First-principles data

ScInAl₂N₄ [C2/m, no. 12] was studied in PET-OMat-S (machine-learned potential), where its atomic volume equals 10 A^3/atom.
PdNiZnIn [F-43m] was studied in MACE-MPA-0 (machine-learned potential), where its atomic volume equals 15 A^3/atom.
Cd6SSe4Te [C2] was studied in hybrid DFT (HSE06), where its atomic volume equals 29 A^3/atom.
Within AM05, Ti8CuNi2Pt [I4/mmm] is found to have an atomic volume of 15 A^3/atom.
Within DFT (PBEsol), HgMoIr2 [P4/mmm] is found to have an atomic volume of 16 A^3/atom.
Within DFT (PBEsol), Ni₆SbTe₂ [I4mm, no. 107] is found to have an atomic volume of 15 A^3/atom.
AgSi₂P₃ [Cm, no. 8] was studied in DFT (PBEsol), where its atomic volume equals 19 A^3/atom.
NbWV₂S₅Te₃ [Pm, no. 6] was studied in r2SCAN+D3(BJ), where its atomic volume equals 21 A^3/atom.
Within DFT (PBEsol), UWB₄ [Cmmm, no. 65] is found to have an atomic volume of 10 A^3/atom.
La₆AlTe₂ [P6̄2m, no. 189] was studied in r2SCAN+D3(BJ)-ATM, where its atomic volume equals 32 A^3/atom.
When Zr3Fe (Cmcm) is measured, the volume is 20.09 Å³/atom (diffraction). Zr₃Fe [P4/mmm, no. 123] was studied in EAM (force field), where its atomic volume equals 19 A^3/atom.
Within MACE-MPA-0 (machine-learned potential), LuPtAl [Pnma, no. 62] is found to have an atomic volume of 19 A^3/atom.
Within DFT (PBEsol), Nb₂CoAl₃ [P6₃/mmc, no. 194] is found to have an atomic volume of 15 A^3/atom.
Within PET-MAD-S 1.6 (machine-learned potential), Rb₂LiRhBr₆ [P3̄m1, no. 164] is found to have an atomic volume of 30 A^3/atom.
VP₄ [C2/c, no. 15] was studied in DFT (PBEsol), where its atomic volume equals 15 A^3/atom.
Ba₃PbO₄ [Amm2, no. 38] was studied in r2SCAN+D3(BJ), where its atomic volume equals 20 A^3/atom.
Within DFT (PBEsol), NpAsS [P4/nmm, no. 129] is found to have an atomic volume of 19 A^3/atom.
Within DFT (PBEsol), YPdZn [P6̄2m, no. 189] is found to have an atomic volume of 19 A^3/atom.
Hf₄RuRh [P4/mmm, no. 123] was studied in MACE-MPA-0 (machine-learned potential), where its atomic volume equals 19 A^3/atom.
Within DFT (PBEsol), RuCo₄Ga₃ [P4/mmm, no. 123] is found to have an atomic volume of 12 A^3/atom.
Within MACE-MPA-0 (machine-learned potential), Ta₂CoAl₃ [R3̄m, no. 166] is found to have an atomic volume of 15 A^3/atom.
Cs₂PtH₄ [P4₂/mnm, no. 136] was studied in PET-OMAD-S+D3(BJ) (machine-learned potential), where its atomic volume equals 21 A^3/atom.
Within DFT (PBEsol), full-Heusler CsK₂Sb is found to have an atomic volume of 39 A^3/atom.
Within PET-OMAD-S (machine-learned potential), Mg3Hg2STe4 [Cm] is found to have an atomic volume of 32 A^3/atom.
LaAu4AgGa2 [R-3m] was studied in PET-OMAD-S (machine-learned potential), where its atomic volume equals 19 A^3/atom.
Within DFT (PBEsol), CuGa2AsTe2 [I-4m2] is found to have an atomic volume of 25 A^3/atom.
Within DFT (PBEsol), Sc₈TaSbS₄ [Amm2, no. 38] is found to have an atomic volume of 20 A^3/atom.
Within DFT (r2SCAN), Sc₅Pt₄Ga [P4/mmm, no. 123] is found to have an atomic volume of 18 A^3/atom.
Within DFT (r2SCAN), Mn₂Cr₃AlSe₈ [R3̄m, no. 166] is found to have an atomic volume of 22 A^3/atom.
Ba₂Ag₂Zn₄GaPb [C2, no. 5] was studied in DFT (r2SCAN), where its atomic volume equals 24 A^3/atom.
LiTaIrAl [F4̄3m, no. 216] was studied in DFT (PBEsol), where its atomic volume equals 14 A^3/atom.
In experiments on CaIr2B2 (Fddd), the volume is 14.59 Å³/atom (diffraction). Within r2SCAN+SOC, CaIr₂B₂ [Fddd, no. 70] is found to have an atomic volume of 15 A^3/atom.